DFT results

crystal & space group & case & functional & remark & result & lab value \\
\hline
ordered Ba0.5Sr0.5GeS3 & P-6m2 & - & DFT-PBE & - & volume 23.6 Å³/atom & - \\
SbInNi2O6 & R3 & biaxial ε_∥ = +2%, (0001) plane & HSE03 & - & calculated smallest direct gap 2.377 eV; largest spin moment on one atom 1.690 μB & unstrained SbInNi2O6 (trigonal corundum-related Ni3TeO6 type, R3): ordered moment = 1.89 μB (for Ni, 1.7 K, neutron powder diffraction) \\
Sc3Fe4Si4 & Immm & - & DFT-PBE & - & volume 14.6 Å³/atom & - \\
ZnNi2O4 spinel & - & +3.6% equibiaxial strain in (111), other strain components zero & MACE-MPA-0 (machine-learned potential) & - & energy relative to the unstrained cell 29.90 meV/atom; mean in-plane stress, positive in tension 12.43 GPa & - \\
Sb2S3 & C2/m & biaxial ε_∥ = +1.5%, (001) plane & r2SCAN+D3(BJ) & - & calculated smallest direct gap 1.306 eV & unstrained Sb2S3 (Pnma): smallest direct gap = 1.72 eV (single crystal, direct, optical absorption) \\
ordered CdSn0.5Ge0.5O3 & R3 & - & MACE-MPA-0 (machine-learned potential) & - & lowest optical phonon at the zone centre (negative if imaginary) 78.91 cm⁻¹ & - \\
BaMo6S8 & R-3 & -1% biaxial strain in the (0001) plane & MACE-MPA-0 (machine-learned potential) & - & energy relative to the unstrained cell 1.074 meV/atom; mean in-plane stress, positive in tension -0.892 GPa & - \\
ordered In0.5Ga0.5P0.5As0.5 & Pmm2 & uniaxially strained by +2.4% along [010] & SevenNet-l3i5+D3(BJ) (machine-learned potential) & - & energy relative to the unstrained cell 3.575 meV/atom; uniaxial stress, positive in tension 1.979 GPa & - \\
K2La2SiC3O12 & Pm & +1.5% biaxial strain in the (001) plane & DFT-PBEsol & - & energy relative to the unstrained cell 0.698 meV/atom; mean in-plane stress, positive in tension 0.604 GPa & - \\
ordered Sc0.6Al0.4N & C2/m & - & DFT-PBE & - & formation energy -1.50 eV/atom & - \\
WSSe & P-6m2 & biaxial ε_∥ = -1%, (0001) plane & PBE+D3(BJ) & doubtful & static dielectric constant 12.7 & - \\
ordered Ta0.5Nb0.5MoS4 & Pm & -3.6% axial strain along [010] at fixed cross-section & GFN1-xTB (tight binding) & - & density of states within about 0.4 eV of the Fermi level 0.546 states/eV per atom; energy relative to the unstrained cell 11.44 meV/atom; uniaxial stress, positive in tension -6.743 GPa & - \\
ordered In0.5Ga0.5Sb & C222 & - & DFT (LDA) & - & density of states within about 0.2 eV of the Fermi level 0.397 states/eV per atom; mean Fermi velocity 10.52 10⁵ m/s & - \\
ordered BeTe0.5S0.5 & P-4m2 & - & AM05 & - & bulk modulus 77 GPa & - \\
LaYAl2O6 & I-42m & - & DFT-PBE & doubtful: it includes the strain energy of another functional's geometry & formation energy -3.29 eV/atom & - \\
GaAl3P2As2 & Pm & +1.6% uniaxial strain along [001] & PET-OMAD-S (machine-learned potential) & - & volume 21.7 Å³/atom & - \\